Within DFT (r2SCAN), MgTe (P42/mnm) (+1% uniaxial strain along [100]) is found to have a volume of 35.2 Å³ per atom. In the lab, unstrained MgTe (P63mc) shows a volume of 32.42 Å³/atom (diffraction). rhombohedral NpNi2 (R-3m) (+0.5% uniaxial strain along [0001]) was studied in DFT (PBEsol), where its volume equals 13.9 Å³ per atom. Experiment gives unstrained NpNi2 (Fd-3m) a volume of 14.90 Å³/atom (diffraction). tetragonal VMoPd8 (P4/m) was studied in DFT (PBEsol), where its volume equals 14.3 Å³ per atom. orthorhombic Hf3Co2Ni2Si5 (Pmm2) (at 4 GPa) was studied in SevenNet-l3i5 (machine-learned potential), where its volume equals 15.1 Å³ per atom. tetragonal Mn3Fe2Ni (I4/mmm) was studied in DFT (PBEsol), where its volume equals 11.0 Å³ per atom. Zr4WMn5 (P4/mmm) was studied in DFT (PBEsol), where its volume equals 15.0 Å³ per atom. tetragonal Cs3SeO4F (I4/mcm) was studied in hybrid DFT (HSE06), where its volume equals 23.1 Å³ per atom. Within DFT (LDA), rhombohedral CrNi3Te4 (R3m) (spins 120° spiral) is found to have a volume of 21.5 Å³ per atom. tetragonal Zr5Ru4In (P4/mmm) was studied in DFT (PBEsol), where its volume equals 17.8 Å³ per atom. Within r2SCAN+D3(BJ), trigonal Ga6Al2Se5S3 (P3m1) (at 2 GPa) is found to have a volume of 22.1 Å³ per atom. Within r2SCAN+D3(BJ), C20H14N2S6 (P21/c) (at 4.5 GPa) is found to have a volume of 9.7 Å³ per atom. Measurements on C20H14N2S6 (P21/c) at ambient pressure find a volume of 12.11 Å³/atom (271 K, diffraction). Within DFT (LDA), hexagonal Hf3S (P6322) is found to have a volume of 19.5 Å³ per atom. monoclinic LiAs3O8 (C2/m) was studied in DFT (r2SCAN), where its volume equals 11.5 Å³ per atom. Within DFT (r2SCAN), hexagonal LuFeSi (P-62m) (remark: doubtful) is found to have a volume of 17.1 Å³ per atom. monoclinic BaSCl (C2/m) was studied in DFT (PBEsol), where its volume equals 28.2 Å³ per atom. Within DFT (PBEsol), MoPt2-type VPt2 is found to have a volume of 14.2 Å³ per atom. As measured, it has a volume of 14.39 Å³/atom (diffraction).